First-principles data

CHGNet 0.3.0 (machine-learned potential) run on palmierite-type Sr₃V₂O₈, +1.5% biaxial strain in the (0001) plane finished: strain energy Es = 1.707 meV per atom, average of the two in-plane principal stresses (tension taken as positive) = 1.203 GPa
HISS run on BaNiPb₂ [No. 63] finished: calculated band gap Eg = 0.00 eV
GGA-PBEsol run on La₃Al₁₅Ge₅O₃₇ [No. 9] (remark: doubtful: the cell isn't fully relaxed) finished: harmonic average of the effective mass of holes over crystal directions = 3.441 m₀, VRH shear modulus G = 57.72 GPa, VRH-averaged elastic modulus E = 150.2 GPa, Voigt-Reuss-Hill Poisson ratio ν_VRH = 0.301, polycrystalline P-wave velocity = 6.512 km s⁻¹
GGA-PBEsol run on SrAu2GeS2Se2 [P1] (remark: doubtful: it relaxed to a cell whose proportions differ from the given one's by over 8%) finished: harmonic average of the effective mass of holes over crystal directions = 0.537 m₀, energy relative to the ordered C2 structure = -5.642 meV per atom
r²SCAN run on ZnSnHg₄S₂Se₄ [No. 8] finished: harmonic average of the effective mass of holes over crystal directions = 0.718 m₀
MACE-MPA-0 (machine-learned potential) run on CdZn3Se3Te [R3m] finished: volume per atom = 26.7 Å^3/atom
MACE-MPA-0 (machine-learned potential) run on FeNiCu₂ [No. 119] (remark: without LO-TO splitting) finished: highest optical phonon frequency at Γ = 242 cm^-1
LDA run on Ge₂SeTe, two-dimensional (2D) nanosheet, -1.5% uniaxial strain along a shortest lattice vector (remark: doubtful) finished: conduction band minimum below the vacuum level = 3.76 eV
HSE12 run on Cs₂Cd₂SbBi [No. 99] finished: D(E) averaged from about 0.2 eV below to about 0.2 eV above EF = 0.046 states/eV per atom
HSE run on NaCrHfTe₄ [No. 8] finished: net magnetic moment μ = 0.43 μB/atom
LDA run on Mg₂MnSe₃ [No. 44], spins up-up-down finished: net magnetic moment μ = 0.28 μB/atom
rVV10 run on C2H8Cl2N4O2Zn [P-1] finished: formation energy from the elements = -0.69 eV/atom
MACE-MPA-0 (machine-learned potential) run on TiFe6Ge6 [Immm] finished: volume per atom = 13.5 Å^3/atom; vs expt.: TiFe6Ge6 (P6/mmm): volume 13.37 Å³/atom (diffraction)
r²SCAN run on KLiCd₃O₄ [No. 8] finished: calculated min. direct gap = 1.125 eV
HSE run on LiAcFeH₆ [No. 156], -0.5% uniaxial strain along [0001] finished: calculated min. direct gap = 2.820 eV, strain energy Es = 0.105 meV per atom, σ (uniaxial, tension positive) = -0.505 GPa
r2SCAN+D3(BJ) run on Mg₃LuSc₂N₃O₃ [No. 12] finished: formation energy from the elements = -2.53 eV/atom
evGW0@r2SCAN run on CsAuC₂ [No. 131] finished: calculated min. direct gap = 3.601 eV
SevenNet-l3i5 (machine-learned potential) run on MnFeCoPt [No. 119], on the lattice of MnFeCoNi finished: elastic stiffness c44 = 161.6 GPa, Voigt-Reuss-Hill Poisson ratio ν_VRH = 0.374, polycrystalline P-wave velocity = 6.334 km s⁻¹, S-wave velocity of the polycrystalline material = 2.837 km s⁻¹, θD from elastic constants = 425.8 K
r²SCAN run on NaAgBaCrV₂O₈ [No. 156] finished: formation energy from the elements = -2.40 eV/atom
r²SCAN run on SrLaAgS₂Se [No. 63] finished: harmonic average of the effective mass of holes over crystal directions = 0.757 m₀
PET-MAD-S 1.6 (machine-learned potential) run on KTaF₆ [No. 132] finished: formation energy from the elements = -3.53 eV/atom
sX-LDA run on InBi [P4/nmm], -3.6% biaxial strain in the (100) plane finished: D(E) averaged from about 0.2 eV below to about 0.2 eV above EF = 0.205 states/eV per atom
PET-MAD-S 1.6+D3(BJ) (machine-learned potential) run on HfCl₄ [No. 13], +2% biaxial strain in the (001) plane, other dimensions held finished: strain energy Es = 1.377 meV per atom, average of the two in-plane principal stresses (tension taken as positive) = 0.366 GPa
TASK run on Cu2InO4 [I41/a] finished: spin polarization near EF = 74.96 %, largest on-site spin moment = 0.288 μB